{"compound": "Zn2GeSiN4", "space_group": "P21", "system": "-3% uniaxial strain along [100], other dimensions held", "method": "HSE06@PBE", "calculated smallest direct gap [eV]": 4.053}
{"compound": "layered hexagonal aluminum nitride", "space_group": "P63/mmc", "measured": "AlN (F-43m): smallest direct gap 5.93 eV (film, spectroscopic ellipsometry)", "method": "GW (G₀W₀@PBE)", "calculated smallest direct gap [eV]": 4.801}
{"compound": "wurtzite magnesium telluride", "space_group": "P63mc", "system": "+1.5% biaxial strain in the (10-10) plane", "measured": "unstrained MgTe (β, wurtzite, P63mc): band gap 3.49 eV (direct)", "method": "GGA-PBE", "calculated smallest direct gap [eV]": 2.207}
{"compound": "Al2GeO4F2", "space_group": "Pnma", "method": "HSEsol", "calculated smallest direct gap [eV]": 6.375}
{"compound": "zirconium tetraiodide", "space_group": "P-43m", "system": "+2% biaxial strain in the (001) plane, other dimensions held", "method": "LDA", "calculated smallest direct gap [eV]": 2.570}
{"compound": "titanium dioxide", "space_group": "P42/nmc", "system": "on the lattice of HfO2", "measured": "unstrained TiO2 (anatase, I41/amd): smallest direct gap 3.5 eV", "method": "GW (G₀W₀@PBE)", "calculated smallest direct gap [eV]": 3.238}
{"compound": "LaYO3", "space_group": "P-3m1", "system": "-0.8% biaxial strain in the (0001) plane", "method": "r²SCAN+D3(BJ)", "calculated smallest direct gap [eV]": 4.407}
{"compound": "silver sulfide iodide", "space_group": "R3", "measured": "Ag3SI (α, Im-3m): optical gap 1.47 eV (298 K, quenched, photoacoustic spectroscopy)", "method": "mBJ", "calculated smallest direct gap [eV]": 1.839}
{"compound": "SnGe5N8", "space_group": "R-3m", "system": "-1.6% biaxial strain in the (11-20) plane", "method": "PBE+D3(BJ)", "calculated smallest direct gap [eV]": 1.611}
{"compound": "Li4MgGeO4", "space_group": "C2/m", "method": "PBE+D3(BJ)", "calculated smallest direct gap [eV]": 1.145}
{"compound": "HfTi3O8", "space_group": "P3m1", "method": "HSEsol", "calculated smallest direct gap [eV]": 4.902}
{"compound": "zinc-blende gallium nitride", "space_group": "F-43m", "system": "+1.5% biaxial strain in the (001) plane, other dimensions held", "measured": "unstrained GaN (sphalerite, F-43m): band gap 3.27 eV", "method": "GW (G₀W₀@PBE)", "calculated smallest direct gap [eV]": 2.317}
{"compound": "cubic cesium lead bromide", "space_group": "Pm-3m", "method": "HSE06@PBE", "calculated smallest direct gap [eV]": 1.990}
{"compound": "α-CsSnI3", "space_group": "Pm-3m", "system": "+0.8% uniaxial strain along [001]", "method": "HSE", "calculated smallest direct gap [eV]": 0.787}
{"compound": "Sc2Ti2O7", "space_group": "C2/m", "method": "r²SCAN", "calculated smallest direct gap [eV]": 4.263}
{"compound": "ScGaN2", "space_group": "P3m1", "method": "PBEsol+SOC", "calculated smallest direct gap [eV]": 2.234}